[r²SCAN] Ga2Zr2Ti (space group No. 127): transverse elastic wave velocity in the polycrystal = 3.528 km s⁻¹, θD^el = 435.9 K
[rVV10] BSF (space group No. 11): theoretical largest gap near EF = 2.987 eV, theoretical energy gap between occupied and unoccupied states = 2.987 eV
[OFR2] AgMg2GeTe4 (space group No. 121), neutral missing silver atom (v_Ag), 32-atom cell, from the pure elements (remark: doubtful: it includes the strain energy of another functional's geometry): energy of formation = 0.2 eV
[MACE-MPA-0 (machine-learned potential)] Pt2Ta (space group No. 139): cell volume per atom = 16 A^3/atom; vs lab value: Pt2Ta (Cmcm): volume = 15.90 Å³/atom (diffraction)
[r²SCAN] BaPdP (space group P63/mmc), (11-20) surface, 8.3 Å film: E_vac − EF = 3.1 eV
[GW (G0W0@r2SCAN)] YHBrI (space group No. 186), chlorine substitutional on bromine (Cl_Br), 1 in 8: theoretical largest gap near EF = 4.875 eV, theoretical energy gap between occupied and unoccupied states = 4.875 eV
[r²SCAN] AlGdH6 (space group No. 166): largest local magnetic moment (spin contribution) = 6.756 μB
[GGA-PBEsol] Pb2Sn2SeSTe2 (space group Pmm2): cell volume per atom = 29 A^3/atom
[optB88-vdW] TaGe2 (space group No. 153), neutral missing germanium atom (v_Ge), 27-atom cell: density of states within about 0.4 eV of the Fermi energy = 0.341 states/eV per atom
[GGA-PBEsol] CuZr6As2 (space group No. 189): frequency of the lowest Γ-point optical mode (negative values denote imaginary frequencies) = 114.7 cm⁻¹
[BEEF-vdW] Ga4Co2Zr3 (110) (space group No. 12), 14.9 Å film: E_vac − EF = 4.1 eV
[GGA-PBEsol] AgCsCl3 (space group No. 139), neutral silver-on-chlorine antisite (Ag_Cl) (5-fold site), 40-atom cell: density of states within about 0.4 eV of the Fermi energy = 0.235 states/eV per atom
[GGA-PBEsol] vacancy-ordered double perovskite PtRb2Cl6, strontium substitutional on rubidium (Sr_Rb), 1 in 8 (remark: doubtful): substitutional energy = -1.7 eV
[PET-OMat-S (machine-learned potential)] SnCo2Fe4Si (space group No. 115): single-crystal elastic constant C44 = 132.6 GPa, Poisson's ratio (Voigt–Reuss–Hill average) = 0.309
[WC] Hg3CdTe4 (space group No. 115): theoretical energy gap between occupied and unoccupied states = 0.000 eV
[HSE06] Ag2BaTe2 (010) (space group No. 62), 6.9 Å film: IP = 4.4 eV
[HSE06] Al5InN5P (space group No. 8), neutral hydrogen interstitial defect (H_i), 36-atom cell: theoretical largest gap near EF = 1.165 eV, theoretical energy gap between occupied and unoccupied states = 0.000 eV
[HSE06] Ga6In2N7Sb (space group No. 6), neutral lithium interstitial defect (Li_i), 32-atom cell: density of states within about 0.4 eV of the Fermi energy = 0.082 states/eV per atom
[r2SCAN+rVV10] WRh (space group Pmma), (100) surface, 13.2 Å film: E_vac − EF = 4.9 eV
[mBEEF] Pd4Rb5K3S4Se4 (space group No. 1) (remark: doubtful: it includes the strain energy of another functional's geometry): ΔHf = -1.0 eV/atom
[PET-OMAD-S (machine-learned potential)] Ag2TeS2Se (space group No. 36): frequency of the lowest Γ-point optical mode (negative values denote imaginary frequencies) = 27.83 cm⁻¹
[r²SCAN] Hf3N4 (11-20) (space group No. 166), 8.5 Å film: surface energy = 2.4 J m⁻²
[TM] InScFr2Br6 (space group No. 225), lead substitutional on indium (Pb_In), 1 in 4 (remark: doubtful: it includes the strain energy of another functional's geometry): substitutional energy = 1.0 eV
[LDA] In5N2PAs2 (100) (space group No. 44), 5.9 Å film (remark: doubtful: it includes the strain energy of another functional's geometry): surface energy = 0.8 J m⁻²
[TPSS] PtCuCaO4 (space group No. 74), neutral missing platinum atom (v_Pt), 28-atom cell (remark: doubtful: the moment doesn't fit the electron count, so bands are partly filled on this k-mesh): total magnetic moment per cell = 1.116 μB, largest local magnetic moment (spin contribution) = 0.122 μB
[DD-r2SCANH] Y4Sc2O9 (space group C2/m): theoretical largest gap near EF = 6.552 eV, theoretical energy gap between occupied and unoccupied states = 6.552 eV
[HSE06] Ga2Co2Y (space group No. 67), zirconium substitutional on yttrium (Zr_Y), 1 in 6: substitutional energy = 0.6 eV
[GGA-PBEsol] Ni2PtLa (space group No. 12), neutral missing lanthanum atom (v_La) (16-fold site), 36-atom cell, from the pure elements (remark: doubtful: it relaxed to a cell whose proportions differ from the given one's by over 8%): energy of formation = 2.6 eV
[mBEEF] Ti6ZrHfN8 (space group No. 69) (remark: doubtful: it includes the strain energy of another functional's geometry): ΔHf = -1.8 eV/atom
[MS-B86bl] Ti10Si7 (space group No. 162), arsenic substitutional on silicon (As_Si) (12-fold site), 1 in 14 (remark: doubtful: it includes the strain energy of another functional's geometry): substitutional energy = -0.7 eV
[PET-OMat-S (machine-learned potential)] Hg3Ni4Ge (space group No. 69): cell volume per atom = 15 A^3/atom
[HSE06] CuAg5Sc6 (space group No. 71), neutral missing silver atom (v_Ag) (next to 6 Ag and 8 Sc), 24-atom cell: density of states within about 0.4 eV of the Fermi energy = 0.597 states/eV per atom